NdCo2As2 (I4/mmm): calculated and measured properties

Lattice constant c
- calculated, DFT-PBEsol: 10.25 Å
- lab: 10.078 Å (295 K, powder X-ray diffraction)

Lattice constant a
- calculated, DFT-PBEsol: 3.94 Å
- lab: 4.006 Å (295 K, powder X-ray diffraction)